DFT results

compound & space group & case & theory & result & experimental value \\
\hline
In$_2$BiSb & P$\bar{4}$m2 & - & r2SCAN & unit-cell parameter a 4.713 Å; lattice parameter c 6.645 Å; mass per unit volume 6.304 g/cm³; avg. NN distance r$_{NN}$ 2.871 Å & - \\
FeCo4Pt & P6/mmm & - & PET-OMat-S (machine-learned potential) & bulk elastic modulus 180 GPa & - \\
KNi$_2$Se$_2$ & I4/mmm & using the KNi$_2$S$_2$ cell parameters & vdW-DF3-opt1 & calculated band gap 0.00 eV & unstrained KNi2Se2 (I4/mmm): band gap 0 eV (a metal, no gap) \\
NbCu$_7$ & Fm$\bar{3}$m & - & LDA & total magnetic moment per atom 0.11 Bohr magnetons per atom & - \\